Simulation summary

formula & space group & theory & mean atomic volume [Å3/atom] & experimental value \\
\hline
BeNaP & P6$_3$/mmc, no. 194 & r²SCAN+rVV10 & 16.9 & - \\
GaHgCuAgS$_4$ & I$\bar{4}$, no. 82 & r2SCAN & 21.3 & - \\
Mo$_2$NbTi$_3$C$_6$ & C2/m, no. 12 & r2SCAN & 10.3 & - \\
Zr$_4$B$_2$C$_2$O & P$\bar{3}$m1, no. 164 & PBEsol & 11.7 & - \\
Sc2SiBSe & P-6m2 & r2SCAN & 15.9 & - \\
SnIn$_2$ & P$\bar{3}$m1, no. 164 & r²SCAN+rVV10 & 26.2 & - \\
TaAlB4 & P6/mmm & r²SCAN+rVV10 & 8.8 & - \\
ordered K$_{0.5}$Li$_{0.5}$LuO$_2$ & P$\bar{3}$m1, no. 164 & HSE06 & 14.8 & - \\
W$_2$NiSe$_4$Cl$_2$ & P$\bar{3}$m1, no. 164 & r²SCAN+rVV10 & 20.3 & - \\
AgScTeSe & P3m1 & r²SCAN+rVV10 & 23.7 & - \\
Te$_2$O$_5$ & P2$_1$, no. 4 & HSE06 & 14.4 & volume = 13.85 Å³/atom (diffraction) \\
Al$_2$CaC$_2$ & P$\bar{3}$m1, no. 164 & r2SCAN & 13.0 & - \\
ScMg$_3$O$_4$ & Pm$\bar{3}$m, no. 221 & r2SCAN & 10.1 & - \\
LiVMoN3 & P63mc & r2SCAN & 9.2 & - \\
Ga$_3$ScH & Pm$\bar{3}$m, no. 221 & r2SCAN & 14.5 & - \\
ZnSi$_2$ & P6$_3$/mmc, no. 194 & r²SCAN+D4 & 23.1 & - \\